Computed values

compound, space group, theory, modulus of rigidity (G) [GPa], Young's modulus [GPa], Poisson ratio, density [g/cm³], bulk modulus (K) [GPa], universal elastic anisotropy (A_U), expt.
RuB, P-6m2, r2SCAN, 193, 484, 0.25, 9.24, 324, 0.17, bulk modulus 261 GPa (powder)